Calculated properties

At the r2SCAN level, rhombohedral NiIr3Pt3Ag3 (R-3m, #166) shows a volume of 15.1 A^3/atom.
According to r2SCAN+rVV10, monoclinic MgZn3As4 (P21, #4) has a volume of 19.8 A^3/atom.
At the r2SCAN+rVV10 level, rhombohedral Sr6Ga2As2Se5 (R-3m, #166) shows a volume of 28.2 A^3/atom.
At the r2SCAN level, trigonal Ba24InSb7(BO3)8 (P-3m1, #164) shows a volume of 25.0 A^3/atom.
According to PBEsol, TaWCN (Pmm2) has a volume of 10.5 A^3/atom.
According to BEEF-vdW, trigonal Li12Pt9Al26Si (P-3m1, #164) has a volume of 14.5 A^3/atom.
According to r2SCAN, tetragonal LiCo2Al (I4/mmm, #139) has a volume of 11.7 A^3/atom.
At the r2SCAN level, tetragonal ThNi2Si2C (I4/mmm, #139) shows a volume of 14.5 A^3/atom.
At the r2SCAN level, rhombohedral Li13Zn4N7 (R3m, #160) shows a volume of 10.1 A^3/atom.
According to HSE06, Pb15CrS32 (I4) has a volume of 23.9 A^3/atom.
At the r2SCAN level, hexagonal Pt4Sn3Ge (P63/mmc, #194) shows a volume of 19.6 A^3/atom.
According to r2SCAN, NaBC (P-6m2) has a volume of 9.5 A^3/atom.
According to r2SCAN, stolzite (PbWO4) has a volume of 15.1 A^3/atom. Measurements on PbWO4 (I41/a) find a volume of 14.81 Å³/atom (290 K, diffraction).
At the r2SCAN level, hexagonal Ta4AuC3 (P63/mmc, #194) shows a volume of 12.9 A^3/atom.
According to r2SCAN, scheelite-type LuVO4 (I41/a) has a volume of 11.3 A^3/atom. As measured, LuVO4 (I41/amd) has a volume of 12.80 Å³/atom (298 K, diffraction).
According to r2SCAN, cubic PdAl2 (Im-3m, #229) has a volume of 16.2 A^3/atom.